{"formula": "Ni3Sn2Sb2", "sg": "C2/m, monoclinic", "case": "[001] axis strained uniaxially by -0.5%", "xc": "PBE", "electronic density of states near the Fermi level (within about 0.2 eV) [states/eV per atom]": 0.438, "strain energy per atom [meV atom⁻¹]": 0.142, "applied uniaxial stress (σ > 0 for tension) [GPa]": -0.537}
{"formula": "BaSnTi2O6", "sg": "Amm2, orthorhombic", "xc": "WC", "formation energy [eV per atom]": -2.89}
{"formula": "hafnium silicon selenide", "sg": "P4/nmm, tetragonal", "case": "using the HfSiTe cell parameters", "xc": "PBE+D3(BJ)", "computed energy gap [eV]": 0.00}
{"formula": "λ-WFe2", "xc": "PET-OMat-S (machine-learned potential)", "formation energy [eV per atom]": -0.02}
{"formula": "diamond-cubic tin", "case": "under an applied pressure of 3 GPa", "xc": "RPBE", "remark": "without LO-TO splitting", "ω_max(Γ) [cm-1]": 187, "lab value": "Sn (diamond cubic (alpha-Sn), Fd-3m): highest zone-centre phonon = 198 cm⁻¹ (film, 300 K, Raman spectroscopy)"}
{"formula": "D03 TaW3", "xc": "revPBE", "electronic density of states near the Fermi level (within about 0.2 eV) [states/eV per atom]": 0.396, "average electron speed at the Fermi level [10⁵ m/s]": 7.470}
{"formula": "chromium(III) telluride", "sg": "R-3, rhombohedral", "case": "ε = +3.6% along [0001], all other strain components zero", "xc": "HSE06", "maximum site-projected spin moment [μ_B]": 3.232, "lab value": "Cr2Te3 (P-31c): ordered moment = 2.78 μB (for Cr, the largest of three Cr sites, by neutron scattering, on a single crystal)"}
{"formula": "β-bismuth monoiodide", "sg": "C2/m, monoclinic", "xc": "LDA", "conduction-band effective mass [m_0]": 0.13, "lab value": "electron mass = 0.15 m_e (2.6e+18 carriers per cm³, in the basal plane, Shubnikov-de Haas cyclotron mass)"}
{"formula": "GeSiC2", "sg": "P3m1, trigonal", "case": "(11-20) in-plane biaxial strain of +3.6%", "xc": "PBEsol", "unit-cell edge length a [Å]": 3.225, "length of lattice vector c [Å]": 5.365, "calculated density [g/cm^3]": 4.388, "avg. NN distance rNN [Å]": 1.946, "shortest Ge nearest-neighbour distance [Å]": 1.971, "longest center-to-vertex distance in the Ge coordination polyhedron [Å]": 2.063}
{"formula": "CuWMoAl", "sg": "F-43m, cubic", "xc": "EAM (force field)", "modulus of rigidity (Hill average) [GPa]": 45.41, "Young's modulus (Voigt–Reuss–Hill average) [GPa]": 122.7, "c11 [GPa]": 175.7, "c12 [GPa]": 118.0, "c44 [GPa]": 61.58, "Poisson's ratio from the Hill-averaged bulk and shear moduli": 0.351}
{"formula": "Fe2Co3Ni3", "sg": "P-4m2, tetragonal", "case": "(001) in-plane biaxial strain of -0.5%", "xc": "LDA", "unit-cell edge length a [Å]": 3.445, "length of lattice vector c [Å]": 6.847, "calculated density [g/cm^3]": 9.495, "avg. NN distance rNN [Å]": 2.422, "shortest Co nearest-neighbour distance [Å]": 2.421, "longest center-to-vertex distance in the Co coordination polyhedron [Å]": 2.436}
{"formula": "MgSn3Cd2O6", "sg": "P4mm, tetragonal", "xc": "PBE+D3(BJ)", "unit-cell edge length a [Å]": 3.997, "length of lattice vector c [Å]": 12.24, "calculated density [g/cm^3]": 5.956, "avg. NN distance rNN [Å]": 2.180, "shortest Sn nearest-neighbour distance [Å]": 2.257, "longest center-to-vertex distance in the Sn coordination polyhedron [Å]": 2.288}
{"formula": "H4MnO2Cl2", "sg": "C2/m", "xc": "HSEsol", "total magnetic moment per atom [Bohr magnetons per atom]": 0.56}
{"formula": "Ba2HgIn2O6", "sg": "R-3m", "xc": "PBE+D3", "computed Eg^dir [eV]": 0.326}
{"formula": "MnNiCl4", "sg": "Cmmm, orthorhombic", "case": "+0.75% [001]/[010] shear strain", "xc": "PET-OMat-S (machine-learned potential)", "strain energy per atom [meV atom⁻¹]": 0.078, "shear stress [GPa]": 0.150}
{"formula": "sodium telluride", "sg": "P6_3/mmc, hexagonal", "xc": "GW (G0W0 from PBE)", "computed energy gap [eV]": 2.05}